Crystal & Symmetry & System & Functional & Remark & Result & observed \\
\hline
CdIn2SnAs3P & Cc & - & r2SCAN & - & density 5.360 g cm⁻³; mean NN distance 2.587 Å; lattice constant a 12.14 Å; lattice parameter b 8.567 Å; c-axis length 8.539 Å; conventional unit cell angle β 90.09 degrees & - \\
FePd$_2$Zn & I4/mmm & spins parallel & rVV10 & - & magnetization M 0.87 Bohr magnetons per atom & - \\
trigonal BaSi2 & P-3m1 & +1.5% biaxial strain in the (11-20) plane, other dimensions held & r2SCAN & - & density of electronic states g(E) within roughly 0.2 eV on either side of the Fermi level 0.265 states/eV per atom; mean Fermi speed 5.622 10⁵ m/s; energy relative to the unstrained structure 4.050 meV/atom; ⟨σ$_∥$⟩ (tension positive) 1.801 GPa & - \\
Nb4Co3Ni3Ga2 & Pm & - & HSE06 & - & formation energy -0.07 eV/atom & - \\
NbB$_4$ & Immm & - & HISS & - & volume 8.9 Å³ per atom & - \\
SrCu & P63/mmc & - & LDA & - & density of electronic states g(E) within roughly 0.2 eV on either side of the Fermi level 0.556 states/eV per atom & - \\
YBrClI & P$\bar{1}$ & +1% uniaxial strain along [010] & HSE06+D3(BJ) & - & calculated E$_{gap}$ 3.60 eV & - \\
Ba$_3$GeS$_4$ & P4/mmm & - & BEEF-vdW & - & CBM effective mass 0.30 m0 & - \\
PtCo$_2$GeSi$_2$ & Amm2 & - & PBEsol+DMFT & - & largest paramagnetic-state d-shell local moment at long times 0.140 μ_B; largest instantaneous d-shell magnetic moment 1.355 μ_B; mass enhancement m*/m 1.255 & - \\
C$_4$H$_{12}$P$_{10}$S$_8$ & P$\bar{1}$ & at 2 GPa & LDA & - & CBM effective mass 1.31 m0 & - \\
NaInAs & C2/m & - & HSE06 & - & calculated smallest valence-to-conduction band gap at the same k-point 0.920 eV; hole eff. mass (directional harmonic avg.) 0.402 m0 & - \\
CsRb$_2$ReO$_4$ & I$\bar{4}$ & - & PBEsol & without LO-TO splitting & highest phonon wavenumber at q = 0 (without LO–TO splitting) 842 cm^-1 & - \\
Xe & Im$\bar{3}$m & at 2 GPa & r2SCAN+D3(BJ) & - & volume 47.6 Å³ per atom & - \\
FePt$_2$Pd & Pmmm & - & rVV10 & - & density of electronic states g(E) within roughly 0.2 eV on either side of the Fermi level 0.981 states/eV per atom; mean Fermi speed 3.516 10⁵ m/s; degree of spin polarisation around E$_F$ -9.08 %; shear modulus (VRH average) 67.97 GPa; Hill Young's modulus E$_H$ 182.7 GPa; maximum atom-resolved spin moment 3.138 μ_B & - \\
ScNb$_2$In$_3$ & Cmmm & - & r2SCAN & - & volume 20.2 Å³ per atom & - \\
SrTiV$_2$O$_8$ & P$\bar{3}$m1 & +1.2% biaxial strain in the (11-20) plane & HSE06 & - & calculated smallest valence-to-conduction band gap at the same k-point 3.775 eV; energy relative to the unstrained structure 1.445 meV/atom; ⟨σ$_∥$⟩ (tension positive) 1.528 GPa & - \\
Ag$_2$CdSiSeTe$_3$ & Cm & P1 order with 50% unlike pairs & r2SCAN & - & volume 30.0 Å³ per atom & - \\
GeN & Pnnm & - & r2SCAN & - & volume 14.6 Å³ per atom & - \\
CaLaCu$_2$Pb$_2$ & P$\bar{3}$m1 & - & HSE06 & - & calculated E$_{gap}$ 0.00 eV & - \\
SnNb2O6 & C2/c & +4.5% biaxial strain in the (001) plane & PET-MAD-S 1.6 (machine-learned potential) & - & volume 13.8 Å³ per atom & unstrained SnNb2O6 (C2/c): volume = 12.87 Å³/atom (diffraction) \\
C$_{12}$H$_{10}$Br$_2$CdN$_2$O$_4$ & P$\bar{1}$ & - & rVV10 & - & CBM effective mass 5.21 m0 & - \\
FeCu$_2$Au & R$\bar{3}$m & - & PET-OMat-S (machine-learned potential) & - & formation energy 0.15 eV/atom & - \\
SiGe$_2$P$_4$ & P2$_1$/m & - & PET-OMat-S (machine-learned potential) & - & volume 23.3 Å³ per atom & - \\
Sc$_2$Ti$_2$O$_7$ & Fd$\bar{3}$m & - & PBEsol & - & volume 10.6 Å³ per atom & - \\